1. chalcopyrite CuAlSe2 (I-42d): r2SCAN+rVV10 volume 21 Å³/atom; vs experimental value: volume 21.54 Å³/atom (diffraction)
2. AgIn5Te8 (P-42m): r2SCAN density 5.61 g/cm³, energy above competing phases -3 meV/atom, cohesive energy 2.79 eV/atom
3. Mn5Co3 (Cmmm): r2SCAN+rVV10 volume 12 Å³/atom
4. (0001) corundum-type Mg4Ta2O9 surface (P-3c1): r2SCAN surface energy 1.2 J/m2
5. (20-1) K2Cu2ThS4 surface (C2/m): r2SCAN+rVV10 surface energy 0.5 J/m2
6. Pd3S2 (R32): phonons alone in r2SCAN, at 300 K mean free path of electrons at 300 K in r2SCAN, with any correction for spin-orbit coupling 7.1 nm, phonon-limited resistivity at 300 K 33.39 μΩ cm
7. Ca2ZnSe2S (Cmc2_1): HSE06 computed band gap 3.3 eV
8. TiMo6Ru (P4/mmm): r2SCAN shear modulus 92 GPa, Young's modulus 245 GPa